L21 Co2TiSi: calculated and measured properties

Lattice constant a. Calculations give 5.697 Å with OFR2, 5.717 Å with optB86b-vdW, 5.681 Å with PBEsol, 5.793 Å with RPBE, 5.683 Å with PBE+D3, 5.781 Å with revPBE, 5.714 Å with r2SCAN, 5.621 Å with LDA, 5.75 Å with PBE, 5.714 Å with vdW-DF3-opt2, 5.688 Å with revTPSS, 5.729 Å with PBE0, 5.643 Å with HSE06+D3 and 5.731 Å with HSE06. In the lab it is 5.744 Å (powder XRD), 5.743 Å and 5.77 Å.

Formation energy. Calculations give -0.749 eV/atom with LDA, -0.537 eV/atom with LAK, -0.708 eV/atom with r2SCAN+D4, -0.695 eV/atom with HSE06, -0.818 eV/atom with HSE06+D3, -0.73 eV/atom with PBEsol, -0.76 eV/atom with HSEsol, -0.703 eV/atom with vdW-DF-cx, -0.668 eV/atom with PBE, -0.722 eV/atom with PBE0, -0.767 eV/atom with revTPSS, -0.671 eV/atom with rev-vdW-DF2, -0.703 eV/atom with PET-OMATPES (a learned potential that was trained on r2SCAN), at its own relaxed structure and not DFT's and -0.685 eV/atom with r2SCAN. In the lab it is -245.6 kJ/mol, or -0.6364 eV/atom (formation enthalpy, powder, 298 K, high-temperature direct synthesis calorimetry) and -245 kJ/mol, or -0.636 eV per atom (formation enthalpy, give or take 0.018, at 298 K, by direct synthesis calorimetry).

Net moment. Calculations give 0.5 μB/atom with RPBE, 0.5 μB/atom with r2SCAN+D3, 0.5 μB/atom with BLYP, 0.383 μB/atom with LDA, 0.5 μB/atom with PBE, 0.5 μB/atom with LAK, 0.5 μB/atom with PBE0, 0.5 μB/atom with r2SCAN, 0.49 μB/atom with PBEsol+SOC, 0.5 μB/atom with HSE06, 0.5 μB/atom with rVV10, 0.497 μB/atom with rev-vdW-DF2, 0.5 μB/atom with optB88-vdW and 0.491 μB/atom with PBEsol. Measurements give 0.49 μB (saturation moment per atom, L2_1) and 0.4725 μB (saturation moment per atom, polycrystal, 2 K, SQUID-VSM saturation magnetization).